Simulation summary

| compound | symmetry | system | method | result | measured |
|---|---|---|---|---|---|
| CoCsS2 | C2/c | - | r2SCAN | density ρ 3.67 g cm⁻³; ΔE vs. competing phases -2 meV/atom; E_coh 3.69 eV per atom; DOS(EF) 0.25 per eV per atom | - |
| Sb2Si4TiV2 | Cmcm | - | PBE | calculated energy gap 0.00 eV | - |
| BaC4Fe2N4 | P1 | - | r2SCAN+rVV10 | cell volume per atom 15.8 A^3/atom | - |
| Ba2H6Os | Fm-3m | - | r2SCAN+rVV10 | cell volume per atom 14.3 A^3/atom | - |
| CuFe2Se4 | Pban | - | r2SCAN+rVV10 | density ρ 5.16 g cm⁻³; E_coh 3.82 eV per atom; DOS(EF) 0.56 per eV per atom | - |
| LuNa3O5Sn | C2/m | start: r²SCAN | GW (G₀W₀@r2SCAN) | calculated energy gap 5.30 eV | - |
| FeMoO4 | P2/c | - | r2SCAN | net magnetization 0.67 μB/atom | - |
| orthorhombic InS | - | - | DD-RSH-CAM with spin-orbit coupling | calculated energy gap 1.94 eV | band gap 1.9 eV (single crystal, 300 K, optical measurements) |
| AsNOTh2 | Pmmn | - | r2SCAN | cell volume per atom 19.7 A^3/atom | - |
| LiTl2ScF6 | P-3m1 | - | r2SCAN | calculated energy gap 5.36 eV | - |
| AlBe3Ta2 | P6_3/mmc | - | r2SCAN | E_f -0.32 eV per atom | - |
| Bi2CuO4 | Pnnm | - | r2SCAN | cell volume per atom 15.1 A^3/atom | Bi2CuO4 (P4/ncc): volume 15.03 Å³/atom (290 K, diffraction) |